DFT results

When monoclinic AgPdO2 (P2/m) is calculated with r2SCAN+rVV10, the volume is 12.9 Å³ per atom.
We ran r2SCAN+rVV10 on tetragonal In2SnSe (I-42d) and found that its volume is 32.6 Å³ per atom.
We ran r2SCAN meta-GGA on tetragonal Hf4TcZn3 (P4/mmm) and found that its volume is 17.6 Å³ per atom.
We ran r2SCAN meta-GGA on rock-salt YTe (Fm-3m) and found that its volume is 29.3 Å³ per atom. In the lab, it shows a volume of 28.30 Å³/atom (diffraction).
We ran r2SCAN meta-GGA on Mn2Fe5Al (P4/mmm) and found that its volume is 12.2 Å³ per atom.
We ran r2SCAN meta-GGA on hexagonal InAlO3 (P6_3/mmc) and found that its volume is 10.9 Å³ per atom.
We ran r2SCAN meta-GGA on Ca2FeN2 (C2/m) and found that its volume is 15.6 Å³ per atom.
We ran r2SCAN meta-GGA on hexagonal Fe3Rh (P-6m2) and found that its volume is 12.7 Å³ per atom.